{"compound": "ScCuO2", "space_group": "P3m1", "method": "DFT-r2SCAN", "effective mass of electrons [m_0]": 0.48}
{"compound": "trigonal S2 Se1 Sn2 Te1", "space_group": "P3m1", "system": "on the lattice of Mo2S2SeTe", "method": "r2SCAN+rVV10", "remark": "doubtful", "electronic density of states near the Fermi level (within about 0.4 eV) [states/eV per atom]": 0.386}
{"compound": "tetragonal O5 V1 W1", "space_group": "I4mm", "method": "DFT-PBE", "electronic density of states near the Fermi level (within about 0.2 eV) [states/eV per atom]": 0.333}
{"compound": "antiperovskite Ca3SnO", "method": "revPBE+D3(BJ)", "ΔH_f [eV/atom]": -1.75}
{"compound": "cubic Li2 Te4 Zn3", "space_group": "P-43m", "system": "-1.6% biaxial strain in the (111) plane", "method": "PBE0@PBE", "computed E_g (direct) [eV]": 2.994}
{"compound": "tetragonal Cd5 Se4 Te1", "space_group": "I-4m2", "expt.": "CdSe0.8Te0.2 (alloy, P63mc): band gap 1.56 eV (film, optical absorption)", "method": "revPBE+D3(BJ)", "computed band gap E_g [eV]": 0.58}
{"compound": "monoclinic Ge1 N2 O1 Si1", "space_group": "Cm", "system": "+1.5% biaxial strain in the (001) plane", "method": "DFT (LDA)", "total energy per atom referenced to zero strain [meV atom⁻¹]": 5.039, "direction-averaged in-plane stress σ_ip (positive for tension) [GPa]": 4.426}
{"compound": "hexagonal Al1 Bi3 Sc2", "space_group": "P-6m2", "method": "PBE+rVV10L", "remark": "doubtful: it includes the strain energy of another functional's geometry", "ΔH_f [eV/atom]": -0.27}
{"compound": "monoclinic Cd1 Mg2 S3 Se1 Zn1", "space_group": "Cm", "system": "+2.4% biaxial strain in the (001) plane", "method": "DFT-r2SCAN", "reciprocal of the direction-averaged inverse hole effective mass [m_0]": 0.541, "total energy per atom referenced to zero strain [meV atom⁻¹]": 4.455, "direction-averaged in-plane stress σ_ip (positive for tension) [GPa]": 1.294}
{"compound": "BN (boron nitride)", "system": "2D form, +3% biaxial strain in its plane", "method": "DFT-HSE06", "conduction band minimum below the vacuum level [eV]": 1.03}
{"compound": "CsNiAlF6", "space_group": "Imma", "method": "PBE+U", "highest spin moment of any atom [μ_B]": 1.850}
{"compound": "trigonal Hf1 Se10 Ti4", "space_group": "P-3m1", "system": "at 3 GPa", "method": "r2SCAN+rVV10", "computed band gap E_g [eV]": 0.00}
{"compound": "rhombohedral Al1 Ga1 O3", "space_group": "R3c", "system": "+2.4% biaxial strain in the (0001) plane", "method": "DFT (LDA)", "remark": "without LO-TO splitting", "highest optical phonon frequency at Γ [cm^-1]": 688}
{"compound": "Re1 Se4 W1", "system": "2D form, +1.2% biaxial strain in its plane", "method": "DFT-r2SCAN", "computed band gap E_g [eV]": 0.00}
{"compound": "orthorhombic O4 Si1 Sn1", "space_group": "Cmmm", "system": "-3% biaxial strain in the (001) plane", "method": "HSE06@PBE", "computed band gap E_g [eV]": 4.59}
{"compound": "tetragonal N5 Ta2 Ti2 V1", "space_group": "I4mm", "method": "DFT-PBEsol", "electronic density of states near the Fermi level (within about 0.2 eV) [states/eV per atom]": 0.494}